According to DFT (PBEsol), Cu_Si in Ir2Si (Pnma) (25% Cu) has an electronic density of states near the Fermi level (within about 0.4 eV) of 0.615 states/eV per atom.

At the DFT (r2SCAN) level, Sc2PBi (P63/mmc) shows an average volume per atom of 22.6 Å3/atom.

According to DFT (PBEsol), Cu_Zn in Zr3Pd3Zn2Al (Cm) (1 in 12) has an electronic density of states near the Fermi level (within about 0.4 eV) of 0.680 states/eV per atom.

At the DFT (r2SCAN) level, neutral Te_Hg (next to 4 S) in Cd3Hg2S4Te (Imm2) (30-atom cell) shows a mean outward NN displacement Δr around the defect of 0.170 Å and a maximum host-atom displacement of 0.370 Å.

At the DFT (r2SCAN) level, a neutral Pt-on-Al antisite (site 1 of 3) in Sr2Pt3PdAl4 (P-4m2) (30-atom cell) shows an electronic density of states near the Fermi level (within about 0.4 eV) of 0.431 states/eV per atom.

At the optB88-vdW level, a (110) film of TiNiGe (about 8 Å thick (on the ordered crystal's own axes)) shows a conduction band minimum below the vacuum level of 3.90 eV.

At the hybrid DFT (HSE06) level, Te_P in CsMg4PAs2 (P4/mmm) (1 in 4) shows a calculated widest gap in the density of states around EF of 1.646 eV and a calculated E_gap (HOMO-LUMO) of 0.000 eV.

At the hybrid DFT (HSE06) level, the (1 0 1) surface plane of EuAgSeF (P4/nmm) (11.1 Å film) (remark: doubtful) shows a calculated energy gap of 1.09 eV. In the lab, bulk EuAgSeF (P4/nmm) shows a band gap of 2.11 eV (powder, diffuse reflectance spectroscopy).

At the r²SCAN+D3(BJ) level, alpha-quartz GeO2 (P3121) shows a ΔHf of -1.78 eV atom⁻¹. In the lab, GeO2 (P3121) shows a formation enthalpy of -555 kJ/mol (β, trigonal).

According to DFT (r2SCAN), the (100) surface of CaGa2Al2 (P4/nmm) (4.3 Å film) has a work function of 3.97 eV.

According to DFT (r2SCAN), Sc2BiO2 (I4/mmm) has an a-axis lattice constant of 3.658 Å, a unit cell dimension c of 12.79 Å, a crystallographic density Dx of 6.418 g/cc, a mean nearest-neighbor separation of 2.342 Å and a shortest interatomic contact of 2.076 Å.

At the MS-B86bl level, Hf3AlP (Cmcm) shows an electronic density of states near the Fermi level (within about 0.4 eV) of 0.625 states/eV per atom.

According to DFT (LDA), the (1 0 0) surface plane of Hf3Si (I4/mmm) (8.2 Å film) has an electronic density of states near the Fermi level (within about 0.2 eV) of 1.199 states/eV per atom.

At the hybrid DFT (HSE06) level, the (0 1 0) surface plane of Fe2P2O7 (P21/c) (4.9 Å film) shows a maximum local spin moment of 3.575 μ_B.

At the HISS level, a (100) film of LaTi2Ga4 (about 14 Å thick (on the ordered crystal's own axes), with In for the outermost Ga) shows a calculated energy gap of 0.00 eV.

At the r²SCAN+D3(BJ) level, As substituting for S (site 2 of 6) in ZrSnPtS6 (P3m1) (1 in 24) shows an a-axis lattice constant of 3.643 Å, a unit cell dimension c of 16.44 Å, a mean distance between the dopant and its 3 nearest neighbours of 2.655 Å and a change in average atomic volume of -1.752 %.

At the DFT (LDA) level, NiPd3Cu2Sn2 (Pmmm) shows an electronic density of states near the Fermi level (within about 0.4 eV) of 0.499 states/eV per atom.

According to DFT (LDA), Zn_Mg (4-fold site) in Mg2Ge (P31m) (1 in 18) (remark: doubtful: it includes the strain energy of another functional's geometry) has a substitutional energy of 0.40 eV.

At the MACE-MPA-0 (machine-learned potential) level, Ru_Ir in Ir3In7 (Im-3m) (1 in 12) shows a substitutional energy of 0.60 eV.

At the hybrid DFT (HSE06) level, Ti5MoRu4 (P4/mmm) (remark: doubtful: it includes the strain energy of another functional's geometry) shows a ΔHf of -0.81 eV atom⁻¹.

According to r²SCAN+rVV10, neutral V_Co in a sheet of CoAlCl6 (32-atom cell) has a work function of 7.58 eV.

According to MACE-MPA-0 (machine-learned potential), La2CrAl3 (P63/mmc) (remark: without LO-TO splitting) has a maximum zone-center phonon frequency (no LO-TO splitting) of 255 cm⁻¹.

At the vdW-DF2 level, Sb_Te (site 1 of 2) in W2S2SeTe (P3m1) (1 in 8) (remark: doubtful: it includes the strain energy of another functional's geometry) shows a substitutional energy of 0.82 eV.

At the DFT (PBEsol) level, the (0 1 0) surface plane of double perovskite La2NiRuO6 (11.3 Å film) shows a calculated energy gap of 0.00 eV.

At the DFT (r2SCAN) level, P_O (site 2 of 3) in Ru2O5 (C2/c) (1 in 20) shows an electronic density of states near the Fermi level (within about 0.4 eV) of 0.609 states/eV per atom.

According to r²SCAN+D3(BJ), Rh substituting for Ta (site 1 of 2) in 6R-TaSe2 (R3m) (1 in 8) has an a-axis lattice constant of 3.467 Å, a unit cell dimension c of 37.77 Å, a mean distance between the dopant and its 6 nearest neighbours of 2.535 Å and a change in average atomic volume of -0.238 %.

At the DFT (PBEsol) level, neutral Cu_i in Cs2NaVO4 (P21/m) (32-atom cell) shows a total spin magnetic moment of the cell of 1 μ_B and a maximum local spin moment of 0.300 μ_B.

At the DFT (PBEsol) level, the (0 0 1) surface plane of Pb2O3 (P21/c) (14.4 Å film) shows an E_vac − E_VBM of 5.51 eV.

At the MS-PBEl level, neutral H_i in Ge2OF4 (Cc) (28-atom cell) shows a total spin magnetic moment of the cell of 1 μ_B and a maximum local spin moment of 0.385 μ_B.

At the HSE12+SOC level, TiNi2Ga (P4/mmm) shows a calculated energy gap of 0.00 eV.

According to HISS, a 2D sheet of As2S2Se (P21/c) (1 layer) has a conduction band minimum below the vacuum level of 3.21 eV.

According to OFR2, Cr_Cu in delafossite CuGaO2 (R-3m) (14.3% Cr) has a total spin magnetic moment of the cell of 4.97 μ_B and a maximum local spin moment of 3.940 μ_B.